First-principles data

Formula; Space group; System; Theory; Remark; Result; lab value
Si₂GeSn; P3̄m1; arsenic at the germanium position, substituted fraction x = 1/8; r2SCAN meta-GGA; -; "cell parameter a 4.099 angstrom; lattice constant c 13.35 angstrom; average distance from the impurity site to the 4 nearest atoms 2.501 angstrom; ΔV_atom/V_atom 0.350 %"; -
Rb3K2AgSb2; R-3m; (11-20) surface, 9.1 Å film; AM05; -; electron affinity (EA) 1.87 eV; -
CsTl₄I₅; Immm; (100) surface plane, 9.9 Å thick; GAM; -; E_vac − E_VBM 5.01 eV; -
α-TiAu; -; scandium at the gold position, substituted fraction x = 1/16; HISS; -; DOS within ~0.4 eV of EF 0.358 states/eV per atom; -
H₃OBr; R3m; -; HSEsol; -; calculated band gap 5.60 eV; -
MgSc₂Hf; P4/mmm; (110) surface plane, 4.5 Å thick; WC; -; work function Φ 2.71 eV; -
HfNb₂Sn; P2₁/m; -; HSE12; -; calculated band gap 0.00 eV; -
ZrB₁₂; Fm3̄m; (001) surface plane, 11.0 Å thick; sX-LDA; -; work function Φ 5.40 eV; -
NiCo2Ge2; P-6m2; -; MACE-MPA-0 (machine-learned potential); not the ground state; "Voigt–Reuss–Hill shear modulus 64.15 GPa; Hill-averaged Young's modulus 171.3 GPa; elastic stiffness constant C11 262.0 GPa; elastic stiffness constant C12 152.4 GPa; elastic stiffness constant C13 109.2 GPa; elastic stiffness constant C33 296.3 GPa"; -
Sr₂PdGa₁₀; I4/mmm; (101) surface plane, 12.9 Å thick; HSE06 hybrid DFT; -; work function Φ 3.96 eV; -
Au₄Ga₃Sb₃; P3m1; zinc at the gold position (site 3 of 4), substituted fraction x = 1/12; HISS; -; DOS within ~0.4 eV of EF 0.285 states/eV per atom; -
Ba₂MgAu; P4/mmm; -; r2SCAN meta-GGA; -; volume per atom 36.5 Å³/atom; -
InGaSTe; P6̄m2; neutral interstitial oxygen, 32-atom supercell; r²SCAN+D3(BJ); -; maximum host-atom displacement 0.662 angstrom; -
EuSnF₇; P2₁; -; DFT (PBEsol); -; volume per atom 15.7 Å³/atom; volume = 15.08 Å³/atom (293 K, diffraction)
IrCo₂Al₄; R3̄m; (0001) surface plane, 12.9 Å thick; DFT (PBEsol); -; surface formation energy 1.93 J/m²; -
CrMoF6; R-3; -; DFT (PBEsol); -; "DOS within ~0.4 eV of EF 0.119 states/eV per atom; spin polarisation in the vicinity of the Fermi level 95.35 %; maximum spin magnetic moment on a single atom 2.698 μ_B"; -
Nb₃Ni₂; I4/mmm; (110) surface plane, 6.8 Å thick; AM05; -; calculated band gap 0.00 eV; -
ScInAl; P6̄m2; neutral indium-on-scandium antisite defect, 36-atom supercell, referenced to the pure elements; r2SCAN meta-GGA; -; E_form 2.13 eV; -
baddeleyite-type TaNO; -; (110) surface plane, 7.0 Å thick; HSE06 hybrid DFT; -; calculated Eg (direct) 3.073 eV; bulk TaNO (P21/c): smallest direct gap = 2.67 eV (powder, optical)
BaGaSnH; P3m1; (112̄0) surface plane, 4.5 Å thick; DFT (PBEsol); -; electron affinity (EA) 3.41 eV; -
Cs₂Ca₂H₂Cl₃F; Fmmm; -; HSE06 hybrid DFT; -; enthalpy of formation -1.94 eV/atom; -
TiNi₂Si₆; P3̄m1; -; vdW-DF; -; DOS within ~0.2 eV of EF 0.406 states/eV per atom; -
Cr₃Se₄; P1̄; -; DFT (PBEsol); -; "DOS within ~0.4 eV of EF 0.499 states/eV per atom; maximum spin magnetic moment on a single atom 2.683 μ_B"; Cr3Se4 (C2/m): ordered moment = 3 μB (for Cr, 4.2 K, Cr II site)
CdSn₅TeS₅; Cm; -; WC; doubtful: it includes the strain energy of another functional's geometry; enthalpy of formation -0.45 eV/atom; -
chalcopyrite CuAlS₂; I4̄2d; tin at the copper position, substituted fraction x = 1/10; DFT (PBEsol); -; substitution energy E_sub 3.05 eV; -
Cs₂NaLi₃As₂; Pm; -; r2SCAN meta-GGA; -; "cell parameter a 6.871 angstrom; b-axis length 4.635 angstrom; lattice constant c 7.233 angstrom"; -
Pb3CdTe4; R-3m; (11-20) surface, 6.7 Å film; r2SCAN meta-GGA; -; "average nearest-neighbor distance 2.942 angstrom; slab thickness between the outermost nuclei 4.615 angstrom; closest atom–atom distance 2.711 angstrom"; -
Cu₂In₂Sb; C2/m; (100) surface plane, 17.2 Å thick; DFT (PBEsol); -; DOS within ~0.2 eV of EF 0.386 states/eV per atom; -
La₃Y₂Sn₃; P6₃/mcm; neutral lanthanum-on-yttrium antisite defect, 32-atom supercell, referenced to the pure elements; SCAN+rVV10; doubtful: it includes the strain energy of another functional's geometry; E_form 0.07 eV; -
Ba₃Zr₂TiO₉; P3̄m1; -; DFT (PBEsol); -; "cell parameter a 5.807 angstrom; lattice constant c 7.118 angstrom"; -
Mg3Y3CuZnAl; P-6; -; r2SCAN meta-GGA; -; DOS within ~0.4 eV of EF 0.643 states/eV per atom; -
CaNiO3; R-3c; (11-20) surface, 10.6 Å film; BEEF-vdW; -; work function Φ 6.47 eV; -